Computed values

With DFT (PBE), we obtain for Hg<sub>2</sub>SSe in P-4m2 a cell volume per atom of 28.9 Å³ per atom.
Calculations on the Ti-Nb-Al compound Ti<sub>4</sub>Nb<sub>3</sub>Al<sub>9</sub> in P4/mmm with PET-OMAD-S (machine-learned potential) yield a cell volume per atom of 16.0 Å³ per atom.
Experiment gives unstrained ZnO (P63mc) a volume of 11.90 Å³/atom (293 K, diffraction). With rigid-ion Morse (force field), we obtain for wurtzite ZnO in P63mc (-1.5% uniaxial strain along [0001]) a cell volume per atom of 11.6 Å³ per atom.
Experimentally, LiNbO3 (R-3c) at ambient pressure has a volume of 10.29 Å³/atom (diffraction). With PET-OMat-S (machine-learned potential), we obtain for paraelectric LiNbO3 in R-3c (at 6 GPa) a cell volume per atom of 10.6 Å³ per atom.
As measured, HfN (Fm-3m) at ambient pressure has a volume of 11.53 Å³/atom (diffraction). Calculations on hafnium nitride in P6<sub>3</sub>/mmc (under 5 GPa pressure) with DFT (PBE) yield a cell volume per atom of 11.4 Å³ per atom.
Calculations on AuGaSTe in R3m with PBE+D3(BJ) yield a cell volume per atom of 25.7 Å³ per atom.
Experiment gives RuO2 (P42/mnm) a volume of 10.45 Å³/atom (diffraction). With GFN1-xTB (tight binding), we obtain for rutile-type ruthenium(IV) oxide a cell volume per atom of 10.6 Å³ per atom.
When unstrained HgTe (F-43m) is measured, the volume is 33.85 Å³/atom (diffraction). Calculations on cinnabar mercury telluride (-2.25% [1-100] uniaxial strain) with DFT (LDA) yield a cell volume per atom of 28.6 Å³ per atom.
Calculations on Sn3Si7C2 in P3m1 (at 2 GPa) with PET-OMAD-S (machine-learned potential) yield a cell volume per atom of 20.3 Å³ per atom.
Calculations on SnPBr in P3m1 with rVV10 yield a cell volume per atom of 27.6 Å³ per atom.
When ZnS (R3m) is measured, the volume is 19.85 Å³/atom (15-layer polytype, diffraction). With DFT (PBEsol), we obtain for 15R-zinc sulphide in R3m (initialized in form 2 of R3m) a cell volume per atom of 19.2 Å³ per atom.
Calculations on Sr<sub>2</sub>ZrRuO<sub>6</sub> (strontium zirconium ruthenium oxide) in P4/mmm with SevenNet-0 (machine-learned potential) (remark: not the ground state) yield a cell volume per atom of 13.8 Å³ per atom.
With SevenNet-0 (machine-learned potential), we obtain for Sn2GeSi in P3m1 a cell volume per atom of 28.8 Å³ per atom.
Calculations on Sn<sub>3</sub>S<sub>2</sub>Se in P-3m1 with DFT (r2SCAN) yield a cell volume per atom of 25.4 Å³ per atom.
With DFT (PBE), we obtain for NiCr<sub>2</sub>Se<sub>4</sub> (nickel chromium selenide) in Fd-3m (remark: doubtful) a cell volume per atom of 19.5 Å³ per atom.
In experiments on MgB2 (P6/mmm), the volume is 9.68 Å³/atom (diffraction). With PET-OMAD-S (machine-learned potential), we obtain for AlB2-type MgB2 in P6/mmm a cell volume per atom of 9.5 Å³ per atom.